Computed values

MgPd8Pt2 (C2/m)
functional: DFT-r2SCAN
nearest neighbours (Mg–Pd): 2.74 Å
nearest neighbours (Pd–Pd): 2.75 Å
nearest neighbours (Pd–Pt): 2.76 Å

Ca2LaNbO6 (P2_1/c)
functional: DFT-r2SCAN
mean electron effective mass: 1.40 electron masses

Na3In(PO4)2 (C2/m)
functional: DFT-r2SCAN
volume: 11.8 Å³ per atom
experiment: Na3In(PO4)2 (P21/m): volume 11.85 Å³/atom (diffraction)

manganese(IV) sulfate (Mn(SO4)2) (R3)
functional: r²SCAN+U
other spins edge below the valence band top: 0.13 eV
other spins edge above the conduction band bottom: 1.87 eV

Zn3Al2Se6 (R3)
functional: DFT-r2SCAN
mean electron effective mass: 0.18 electron masses

Th2Zn17-type Sm2Fe15Al2
functional: DFT-r2SCAN
field gradient Vzz (Al): 0.68 ×10²¹ V/m²
field gradient's asymmetry (Al): 0.00
quadrupole coupling size (Al): 2.42 MHz
highest NQR line (Al): 0.726 MHz

Hg3SbBr3 (Pm)
functional: r²SCAN+rVV10
nearest neighbours (Hg–Br): 2.59 Å
nearest neighbours (Hg–Sb): 2.64 Å

SnSe (R3m)
functional: r²SCAN+rVV10
density: 6.07 g/cm³
experiment: SnSe (Pnma): density 6.18 g/cm³ (theoretical (fully dense) density)